Q: What does HSE give for ZnK₄Sb₂ in No. 166 (under biaxial strain of -2% in the (101̄0) plane)?
A: The volume per atom is 42.3 Å3/atom.

Q: What does HSE give for Hf2SiB6 in P6/mmm?
A: The elastic stiffness c33 is 331.9 GPa, the elastic stiffness c44 is 187.9 GPa, the Poisson's ratio (Hill) is 0.167, the isotropic aggregate VP is 7.061 km s⁻¹, the transverse acoustic velocity vT in polycrystalline form is 4.465 km s⁻¹ and the θD from the mean sound velocity is 686.0 K.

Task: estimate the r2SCAN+SOC result for Cd₅Mg₂Te₇ in No. 160 (remark: doubtful: it includes the strain energy of another functional's geometry).
Answer: formation energy from the elements -0.70 eV atom⁻¹

Q: What does HSE give for Te in No. 152 ([0001], [11̄00] shear strain component = +1.5%)?
A: The computed bandgap is 0.96 eV.
When unstrained Te (trigonal, P3121) is measured, the band gap is 0.32 eV (quoted from earlier literature).

Q: What does MS-PBEl give for CoTi₂H₂ in No. 139?
A: The mean density of states in a window of roughly ±0.2 eV centred on EF is 0.527 states/eV per atom, the spin polarization near the Fermi level is 51.86 % and the max. atomic spin moment ms is 1.302 μ_B.

Task: estimate the HLE16 result for SnNiO₃ in No. 161 (remark: not the ground state).
Answer: electron band mass 2.53 m0

Task: estimate the HSE result for AlCo₂La in No. 166.
Answer: mean density of states in a window of roughly ±0.2 eV centred on EF 0.489 states/eV per atom, spin polarization near the Fermi level -23.36 % and max. atomic spin moment ms 2.005 μ_B

Task: estimate the OFR2 result for Ag2CuVTe4 in P-42m (remark: doubtful).
Answer: electron band mass 2.00 m0

Q: What does GGA-PBEsol give for Na2La2SeS3 in Cm?
A: The isotropic aggregate VP is 4.174 km s⁻¹, the transverse acoustic velocity vT in polycrystalline form is 2.400 km s⁻¹ and the θD from the mean sound velocity is 269.6 K.

Task: estimate the GGA-PBEsol result for HfSn3O8 in C2/m.
Answer: bulk modulus 200 GPa

Task: estimate the rVV10 result for 2H-TaTe₂.
Answer: formation energy from the elements -0.24 eV atom⁻¹

Q: What does r2SCAN+SOC give for ZnCuBa₄ in No. 123?
A: The mean density of states in a window of roughly ±0.2 eV centred on EF is 1.067 states/eV per atom.